Ga<sub>3</sub>Al<sub>2</sub>N<sub>2</sub>Sb<sub>3</sub> (space group Cm); r²SCAN; volume 20.1 Å³/atom
ordered Sn<sub>1.5</sub>Si<sub>1.5</sub>Pb (space group P3m1), under 1 GPa; MS-B86bl; volume 30.2 Å³/atom
MoRu<sub>6</sub> (space group C2/m), under biaxial strain of -1.6% in the (001) plane; SevenNet-l3i5 (machine-learned potential); volume 14.0 Å³/atom
La3Ru2Ge3 (space group C2/m); PET-OMat-S (machine-learned potential); volume 23.7 Å³/atom
A15 Nb3Si (space group Pm-3n); r2SCAN+rVV10; volume 16.4 Å³/atom; vs lab value: Nb3Si (Pm-3m): volume 18.79 Å³/atom (diffraction)
AuZnGa<sub>2</sub> (space group Cmcm); r²SCAN; volume 17.4 Å³/atom
Ba2CaWO6 (space group Fm-3m); r²SCAN; volume 14.9 Å³/atom; vs lab value: Ba2CaWO6 (I4/m): volume 14.81 Å³/atom (diffraction)
ordered In<sub>0.8</sub>Al<sub>0.2</sub>P<sub>0.8</sub>As<sub>0.2</sub> (space group R3m), under biaxial strain of +1% in the (11-20) plane; GFN1-xTB (tight binding); volume 25.9 Å³/atom
Ir<sub>7</sub>Ni<sub>2</sub> (space group P-31m); HISS; volume 13.2 Å³/atom
Mn7Pd9 (space group I4/mmm), at 9 GPa; r²SCAN (remark: not the ground state); volume 14.3 Å³/atom
germanium monosulfide (space group P4/nmm); rev-vdW-DF2; volume 20.3 Å³/atom; vs lab value: GeS (Pnma): volume 20.48 Å³/atom (diffraction)
NiAgBi4 (space group P4/mmm); r²SCAN; volume 26.7 Å³/atom
Ni<sub>5</sub>GaP (space group P4/mmm); r²SCAN; volume 11.3 Å³/atom
SrBi2O6 (space group P-31m), +1% uniaxial strain along [11-20]; GGA-PBEsol; volume 16.1 Å³/atom; vs lab value: unstrained SrBi2O6 (P-31m): volume 15.77 Å³/atom (diffraction)
post-perovskite magnesium metasilicate; HSE; volume 8.1 Å³/atom; vs lab value: MgSiO3 (Pbca): volume 10.42 Å³/atom (diffraction)
Be<sub>3</sub>Hg<sub>5</sub>S<sub>7</sub>Se (space group P3m1); GGA-PBEsol; volume 21.3 Å³/atom